{"compound": "Pb4GeS5", "space_group": "I4", "method": "GLLB-SC", "hole effective mass (harmonic mean over directions) [m_e]": 0.249}
{"compound": "MgPb3S4", "space_group": "C2/m", "system": "+2% biaxial strain in the (001) plane", "method": "DFT (PBEsol)", "hole effective mass (harmonic mean over directions) [m_e]": 0.244, "strain-induced change in total energy [meV atom⁻¹]": 6.030, "average in-plane normal stress (+ tensile, − compressive) [GPa]": 2.032}
{"compound": "Ga5Al3TeSe7", "space_group": "P3m1", "system": "-1.5% biaxial strain in the (0001) plane", "method": "DFT (LDA)", "hole effective mass (harmonic mean over directions) [m_e]": 0.258}
{"compound": "Mg1 N4 Sc2 Si1", "space_group": "I-42m", "system": "on the lattice of MgGa2SiN4", "method": "DFT (PBEsol)", "hole effective mass (harmonic mean over directions) [m_e]": 2.323, "second-order elastic constant C11 [GPa]": 300.5, "second-order elastic constant C12 [GPa]": 231.3, "second-order elastic constant C13 [GPa]": 248.5, "second-order elastic constant C33 [GPa]": 231.5}
{"compound": "fcc Ar", "space_group": "Fm-3m", "method": "MN15-L", "remark": "doubtful", "hole effective mass (harmonic mean over directions) [m_e]": 3.435}
{"compound": "Al4 In2 P1 Sb5", "space_group": "Cm", "method": "DFT (PBEsol)", "hole effective mass (harmonic mean over directions) [m_e]": 0.122}
{"compound": "bromoform (CHBr3)", "space_group": "P63", "method": "vdW-DF-cx", "remark": "doubtful", "hole effective mass (harmonic mean over directions) [m_e]": 6.139}
{"compound": "3R-WS2", "space_group": "R3m", "method": "DFT (LDA)", "hole effective mass (harmonic mean over directions) [m_e]": 0.731, "lab value": "WS2 (single layer, P63/mmc): hole mass = 0.4 m_e (monolayer, film, 110 K, ARPES)"}
{"compound": "C6H5NO3", "space_group": "P21/m", "system": "at 1 GPa", "method": "DFT (LDA)", "hole effective mass (harmonic mean over directions) [m_e]": 2.476}
{"compound": "K2CaBr4", "space_group": "I4/mmm", "method": "DFT (PBEsol)", "hole effective mass (harmonic mean over directions) [m_e]": 1.774}
{"compound": "BaAl2ZrO6", "space_group": "P21/c", "method": "vdW-DF-C09", "hole effective mass (harmonic mean over directions) [m_e]": 1.429}
{"compound": "Ca1 Mg1 Mo2 N6", "space_group": "P1", "system": "+2% biaxial strain in the (010) plane, other dimensions held", "method": "SCAN", "hole effective mass (harmonic mean over directions) [m_e]": 1.139}
{"compound": "Al1 B4 N5", "space_group": "I-4", "system": "+3% uniaxial strain along [001], other dimensions held", "method": "GFN1-xTB (tight binding)", "hole effective mass (harmonic mean over directions) [m_e]": 0.906, "strain-induced change in total energy [meV atom⁻¹]": 10.01, "uniaxial stress (tension positive) [GPa]": 15.23}
{"compound": "Lu1 Nb1 O4", "space_group": "I41/a", "system": "on the lattice of LuBiO4", "method": "DFT (PBEsol)", "hole effective mass (harmonic mean over directions) [m_e]": 2.163}
{"compound": "B7 N1 P6", "space_group": "I-4m2", "system": "+3% biaxial strain in the (001) plane, other dimensions held", "method": "DFT (r2SCAN)", "hole effective mass (harmonic mean over directions) [m_e]": 0.334, "strain-induced change in total energy [meV atom⁻¹]": 25.98, "average in-plane normal stress (+ tensile, − compressive) [GPa]": 12.34}
{"compound": "As5 B6 Sb1", "space_group": "Cm", "system": "-2% biaxial strain in the (001) plane", "method": "SCAN+rVV10", "hole effective mass (harmonic mean over directions) [m_e]": 0.231}
{"compound": "C8H8N18O8", "space_group": "P-1", "system": "-1% biaxial strain in the (001) plane", "method": "DFT (LDA)", "hole effective mass (harmonic mean over directions) [m_e]": 5.375}
{"compound": "Hg1 Mg2 S4 Zn1", "space_group": "I-42m", "system": "+2.25% shear strain between [100] and [001]", "method": "DFT (r2SCAN)", "hole effective mass (harmonic mean over directions) [m_e]": 0.498, "strain-induced change in total energy [meV atom⁻¹]": 1.150, "stress in shear [GPa]": 0.726}
{"compound": "PbHg2S2Se", "space_group": "C2", "system": "on the lattice of CdHg2S2Se", "method": "AK13", "hole effective mass (harmonic mean over directions) [m_e]": 0.573}
{"compound": "In1 O6 Sb1 Sc2", "space_group": "R3", "method": "WC", "hole effective mass (harmonic mean over directions) [m_e]": 2.659}
{"compound": "Mg2 Mo1 O5", "space_group": "Cmcm", "system": "at 15 GPa", "method": "GLLB-SC", "hole effective mass (harmonic mean over directions) [m_e]": 1.760}
{"compound": "wolframite-type NiWO4", "system": "+4.5% uniaxial strain along [010], other dimensions held", "method": "DFT (r2SCAN)", "remark": "doubtful", "hole effective mass (harmonic mean over directions) [m_e]": 2.279}
{"compound": "Se7 Si2 Y2", "space_group": "C2/m", "method": "DFT (PBEsol)", "hole effective mass (harmonic mean over directions) [m_e]": 0.410, "G_H [GPa]": 17.00, "E_Hill [GPa]": 44.68, "ν (Hill average)": 0.314, "polycrystalline P-wave velocity [km s⁻¹]": 3.804}
{"compound": "Ag3TlZrS4", "space_group": "P-43m", "system": "+0.5% biaxial strain in the (001) plane", "method": "DFT (PBEsol)", "hole effective mass (harmonic mean over directions) [m_e]": 0.751, "strain-induced change in total energy [meV atom⁻¹]": 0.265, "average in-plane normal stress (+ tensile, − compressive) [GPa]": 0.359}
{"compound": "cubic PbZrO3", "method": "DFT (r2SCAN)", "remark": "doubtful", "hole effective mass (harmonic mean over directions) [m_e]": 1.585}
{"compound": "Ge6 H16 O4 P2", "space_group": "P-1", "method": "GAM", "hole effective mass (harmonic mean over directions) [m_e]": 1.559}
{"compound": "Bi1 Hg1 Na1 Sr1", "space_group": "F-43m", "system": "-4.5% biaxial strain in the (001) plane, other dimensions held", "method": "PBEsol+D3(BJ)", "remark": "doubtful: the gap is so narrow that the bands may be inverted", "hole effective mass (harmonic mean over directions) [m_e]": 0.135}
{"compound": "C3H3BrN2S3", "space_group": "P21/m", "method": "DFT (LDA)", "hole effective mass (harmonic mean over directions) [m_e]": 2.446}
{"compound": "Sc5AgSe8", "space_group": "I-4", "method": "vdW-DF2", "hole effective mass (harmonic mean over directions) [m_e]": 0.889}
{"compound": "MgCd5SeTe5", "space_group": "P3m1", "method": "DFT (r2SCAN)", "hole effective mass (harmonic mean over directions) [m_e]": 0.270}
{"compound": "SrV3O8", "space_group": "P21/m", "method": "DFT (PBEsol)", "remark": "doubtful: the gap is so narrow that the bands may be inverted", "hole effective mass (harmonic mean over directions) [m_e]": 1.159}
{"compound": "Cs2InBiBr6", "space_group": "Fm-3m", "system": "-1% biaxial strain in the (001) plane", "method": "DFT (r2SCAN)", "hole effective mass (harmonic mean over directions) [m_e]": 0.065, "strain-induced change in total energy [meV atom⁻¹]": 1.325, "average in-plane normal stress (+ tensile, − compressive) [GPa]": -0.476}